Computed values

Formula; Space group; Case; Functional; Calculated minimum direct energy gap [eV]; experiment
wurtzite magnesium selenide; P63mc; -; PW91; 2.570; MgSe (zinc blende, F-43m): band gap 4.05 eV (300 K)
β-cristobalite silicon(IV) oxide; I-42d; -; PBE0@PBE; 8.493; SiO2 (P42/mnm): optical gap 8.75 eV (single crystal, 290 K, optical absorption threshold)
MgZnTe2; P-4m2; (001)-plane biaxial strain: +1%; HSE06 hybrid DFT; 2.424; -
Si2GeSn; P-4m2; -; r2SCAN meta-GGA; 0.487; -
magnesite (magnesium carbonate); R-3c; -; PBE+D3(BJ); 5.611; -
rock-salt BaO; Fm-3m; -; HSE06 hybrid DFT; 3.319; smallest direct gap 3.98 eV (NaCl type, single crystal, 2 K, direct gap at X point)
B2NP; P-4m2; ε_[001] = +1.5%, uniaxial; B3LYP; 2.305; -
zinc-blende aluminium arsenide; -; ε_[111] = -1%, uniaxial; PBEsol+D3(BJ)+SOC; 1.822; unstrained AlAs (zincblende, F-43m): smallest direct gap 2.95 eV (300 K)